Q: What does r2SCAN+D3(BJ) give for NaBaAgSnS4 [I-4] (at 2 GPa)?
A: The volume is 24.2 Å^3/atom.

Task: estimate the MS-PBEl result for monoclinic HgCu2GeTe2SSe [Cm, #8] (uniaxial strain ε = +2.4% along [001]).
Answer: volume 25.5 Å^3/atom

Task: estimate the DFT-PBEsol result for orthorhombic In2La3 [Immm, #71] ((010) biaxial strain, ε = -3.6%).
Answer: volume 29.2 Å^3/atom

Task: estimate the PET-OMat-S (machine-learned potential) result for Sn4PbS2Se3 [Imm2] (at 3 GPa).
Answer: volume 25.6 Å^3/atom

Task: estimate the DFT-PBEsol result for orthorhombic GaRuAg [Pmmm, #47].
Answer: volume 17.8 Å^3/atom

Q: What does DFT-PBEsol give for rhombohedral W2N [R-3m, #166] (under 8 GPa pressure)?
A: The volume is 11.7 Å^3/atom.

Q: What does DFT (r2SCAN) give for tetragonal AlTlLi2Se4 [I-4, #82]?
A: The volume is 25.2 Å^3/atom.

Q: What does DFT-PBEsol give for trigonal InCuPd4 [P3m1, #156]?
A: The volume is 15.2 Å^3/atom.

Q: What does DFT (r2SCAN) give for Mn8B3C [P422]?
A: The volume is 8.5 Å^3/atom.

Task: estimate the DFT (r2SCAN) result for tiemannite (HgSe) ((110) biaxial strain, ε = +1%).
Answer: volume 29.8 Å^3/atom
In experiments on unstrained HgSe (F-43m), the volume is 28.07 Å³/atom (diffraction).

Q: What does DFT-PBEsol give for rhombohedral ZnSiAs2 [R3m, #160] ((11-20) biaxial strain, ε = +2%)?
A: The volume is 22.1 Å^3/atom.

Task: estimate the rVV10 result for trigonal MoW3S3Se5 [P3m1, #156].
Answer: volume 20.3 Å^3/atom

Task: estimate the Stillinger-Weber (force field) result for orthorhombic ordered ZnSe0.6Te0.4 [Imm2, #44].
Answer: volume 25.1 Å^3/atom

Q: What does DFT (r2SCAN) give for monoclinic ZnLaCaSbO6 [Cm, #8]?
A: The volume is 12.4 Å^3/atom.

Q: What does r2SCAN-L give for orthorhombic CO2 [Ibam, #72]?
A: The volume is 7.9 Å^3/atom.
In the lab, CO2 (Pa-3) shows a volume of 14.82 Å³/atom (150 K, diffraction).

Task: estimate the rSCAN result for orthorhombic SnZrO4 [Cmmm, #65].
Answer: volume 12.5 Å^3/atom